Computed values

According to PBEsol+D3, Ba3Mg2Cu2As4 in P-3m1 (+1% uniaxial strain along [11-20]) has a computed band gap of 0.18 eV.
At the TM level, Ge₃Sn₄ in No. 164 (remark: doubtful: it includes the strain energy of another functional's geometry) shows a formation energy of 0.08 eV per atom.
At the DFT (r2SCAN) level, Cd₂AuAg₃O₈ in No. 2 (-3.6% biaxial strain in the (010) plane) shows a volume of 12.1 Å³ per atom.
At the r2SCAN-L level, Cu3Au-type Pt₃V shows a density of states within about 0.2 eV of the Fermi level of 1.076 states/eV per atom, a spin polarisation near the Fermi level of 67.90 % and a largest spin moment on one atom of 1.549 μB. As measured, Pt3V (phase not stated) has an ordered moment of 1 μB (for V, 1.7 K, atomically ordered).
According to DFT (LDA), FeMnGe₂ in No. 123 (-2.25% biaxial strain in the (100) plane) has a computed band gap of 0.00 eV.
At the MGGAC level, Pt₂Fe₃Rh₂Ir in No. 69 shows a magnetic moment of 1.43 μB per atom.
According to DFT (PBEsol), WNiO₄ in No. 13 (spins up-up-down-down) has a largest spin moment on one atom of 1.459 μB and an energy relative to the parallel start of -14.00 meV per Ni atom. Experiment gives WNiO4 (P2/c) an ordered moment of 2.25 μB (single crystal, for Ni, single-crystal neutron diffraction).
According to vdW-DF-cx, Al₂GaCr in No. 139 has a density of states within about 0.4 eV of the Fermi level of 0.359 states/eV per atom and a largest spin moment on one atom of 1.582 μB.